Simulation summary

optB86b-vdW run on InYO2 [R-3m, rhombohedral] finished: volume per atom = 17 A^3/atom
N12 run on BaRhAs2 [R-3m] finished: volume per atom = 22 A^3/atom
DFT (r2SCAN) run on AgIn3 [P4/mmm] finished: volume per atom = 23 A^3/atom
DFT (PBEsol) run on MgVO2 [C2/m, monoclinic], +1% uniaxial strain along [100] finished: volume per atom = 9 A^3/atom
PET-OMat-S (machine-learned potential) run on Pt2AgGa [Fmmm, orthorhombic] finished: volume per atom = 16 A^3/atom
MACE-MPA-0 (machine-learned potential) run on LaBi2O4I [P4/mmm, tetragonal] finished: volume per atom = 20 A^3/atom; vs measured: volume = 19.32 Å³/atom (diffraction)
PET-OMat-S+D3(BJ) (machine-learned potential) run on NS [P21/c], at 3 GPa finished: volume per atom = 14 A^3/atom
vdW-DF run on PtNi2Al3 [P4/mmm, tetragonal] finished: volume per atom = 14 A^3/atom